Calculations on MnGaAl [P4/nmm] with DFT (r2SCAN) yield a B_0 of 108 GPa.
Calculations on ullmannite-type IrSbSe [P213, cubic] with DFT (r2SCAN) yield a B_0 of 142 GPa.
With DFT (r2SCAN), we obtain for Ti4AlON2 [P63/mmc, hexagonal] a B_0 of 198 GPa.
With DFT (r2SCAN), we obtain for Rh2VSn [I4/mmm] a B_0 of 192 GPa.
With r2SCAN+rVV10, we obtain for SnGd2I2 [R-3m, rhombohedral] a B_0 of 24 GPa.
With r2SCAN+rVV10, we obtain for CdGe2O5 [P-1, triclinic] a B_0 of 150 GPa.
With r2SCAN+U, we obtain for V5O12 [P21/c] a B_0 of 48 GPa.
Calculations on Sr3Na2I8 [C2/m, monoclinic] with DFT (r2SCAN) yield a B_0 of 10 GPa.
Calculations on GaLaSe2 [Pm, monoclinic] with DFT (r2SCAN) yield a B_0 of 62 GPa.
With DFT (r2SCAN), we obtain for Ag2SrSiS4 [I222, orthorhombic] a B_0 of 51 GPa.
With DFT (r2SCAN), we obtain for YbMg2Bi2 [P-3m1] a B_0 of 40 GPa. In the lab, it shows a bulk modulus of 37.6 GPa (synchrotron XRD in a diamond anvil cell).
Calculations on Ac2Sr3Ge4 [P21/c, monoclinic] with DFT (r2SCAN) yield a B_0 of 43 GPa.
With r2SCAN+rVV10, we obtain for MgZn2Te3 [Cc] a B_0 of 47 GPa.
Calculations on Mg3TeSe2 [Cc, monoclinic] with DFT (r2SCAN) yield a B_0 of 45 GPa.
With DFT (r2SCAN), we obtain for CuNaGe [I4/mmm, tetragonal] a B_0 of 43 GPa.
Calculations on thorium orthosilicate [P21/c, monoclinic] with r2SCAN+rVV10 yield a B_0 of 169 GPa.
Calculations on Ir2Ru3Ca2B4 [Fmmm, orthorhombic] with DFT (r2SCAN) yield a B_0 of 177 GPa.
Calculations on alpha-ThSi2-type lanthanum digermanide with DFT (r2SCAN) yield a B_0 of 69 GPa.
With r2SCAN+rVV10, we obtain for triclinic CaGe2O5 a B_0 of 143 GPa.
With DFT (r2SCAN), we obtain for Ti2CN [R-3m, rhombohedral] a B_0 of 281 GPa.
With DFT (r2SCAN), we obtain for Y2Ge2O7 [P21/c] a B_0 of 127 GPa.
Calculations on Al6NaSb7Te8Cl24 [P1, triclinic] with r2SCAN+rVV10 yield a B_0 of 15 GPa.
Calculations on CdBaOTe [P4/nmm, tetragonal] with DFT (r2SCAN) yield a B_0 of 15 GPa.
Calculations on Hf4BaN6 [Cmcm, orthorhombic] with r2SCAN+rVV10 yield a B_0 of 197 GPa.
With DFT (r2SCAN), we obtain for β-SDU a B_0 of 71 GPa.
Calculations on Zn3Pd5Sr4 [Pm, monoclinic] with DFT (r2SCAN) yield a B_0 of 61 GPa.
With DFT (r2SCAN), we obtain for Ca3IrO6 [P21/c] a B_0 of 130 GPa.
Calculations on TlAgSc2 [Fm-3m, cubic] with r2SCAN+rVV10 yield a B_0 of 86 GPa.
Calculations on V2TiC3 [C2/m, monoclinic] with DFT (r2SCAN) yield a B_0 of 302 GPa.
Calculations on MnZn2 [I41/amd] with DFT (r2SCAN) yield a B_0 of 88 GPa.
With DFT (r2SCAN), we obtain for In4Pt4Ba3 [I-43m, cubic] a B_0 of 65 GPa.
With DFT (r2SCAN), we obtain for Al8Co5 [I-43m, cubic] a B_0 of 150 GPa.